Calculated properties

Cs3RbAg2P2 (Pm)
functional: r2SCAN meta-GGA
volume: 34.2 Å³ per atom

rhombohedral KNbO3 (R3m)
functional: LAK
volume: 13.6 Å³ per atom
expt.: KNbO3 (P4mm): volume 12.98 Å³/atom (diffraction)

ZrSiC2 (P3m1)
functional: r2SCAN meta-GGA
volume: 13.4 Å³ per atom

ZnPdAu6 (I4/mmm)
functional: PET-MAD-S 1.6 (machine-learned potential)
volume: 16.9 Å³ per atom

BiInSe2 (R-3m)
functional: PET-OMAD-S (machine-learned potential)
volume: 27.4 Å³ per atom

Ti6Li2ZnSn3 (C2/m)
functional: DFT (PBEsol)
volume: 16.8 Å³ per atom

KF2 (R-3m)
functional: r2SCAN+D3(BJ)-ATM
volume: 20.7 Å³ per atom

SrRhSn (P4/nmm)
functional: BEEF-vdW
volume: 26.7 Å³ per atom

Ga2Se2Te (I41md)
functional: DFT (PBEsol)
volume: 28.2 Å³ per atom
expt.: volume 28.26 Å³/atom (diffraction)

Li3Lu3Zn2Ag (P-62m)
functional: MS-B86bl
volume: 20.4 Å³ per atom

CuHg2AlS4 (I-4)
functional: r2SCAN meta-GGA
volume: 21.8 Å³ per atom

Ra2Zn4AsP3 (Amm2)
functional: PET-MAD-S 1.6 (machine-learned potential)
volume: 23.0 Å³ per atom

L12 FePt3, +3% axial strain in the [110] direction
functional: r2SCAN meta-GGA
remark: not the ground state
volume: 14.8 Å³ per atom
expt.: unstrained FePt3 (Pm-3m): volume 14.42 Å³/atom (diffraction)

Nb2GaC (R3m)
functional: HSE06 hybrid DFT
volume: 14.2 Å³ per atom

InGa2BP4 (R3m), -0.5% isotropic strain within the (0001) plane
functional: HISS
volume: 18.9 Å³ per atom

RuAl2 (Fm-3m)
functional: r2SCAN+rVV10
volume: 16.4 Å³ per atom

HfZr3Ga4Sb4 (I4mm)
functional: DFT (PBEsol)
volume: 21.0 Å³ per atom

CsTaOI3Br (P1)
functional: vdW-DF3-opt1
volume: 32.2 Å³ per atom

TaCrSiC3 (P3m1)
functional: HISS
volume: 12.0 Å³ per atom

Sr2Au3Ga (Pmm2)
functional: DFT (PBEsol)
volume: 24.4 Å³ per atom

InAl3AsSb3 (Cm)
functional: DFT (PBEsol)
volume: 28.8 Å³ per atom

β-Sn (I41/amd), +1% uniaxial strain along [001]
functional: r2SCAN-L
volume: 28.2 Å³ per atom
expt.: unstrained Sn (I41/amd): volume 27.05 Å³/atom (diffraction)

Cu3InSb (P-6m2)
functional: r2SCAN meta-GGA
volume: 17.4 Å³ per atom

Nb3Au (Pm-3n)
functional: DFT-LDA
volume: 16.9 Å³ per atom
expt.: volume 17.73 Å³/atom (diffraction)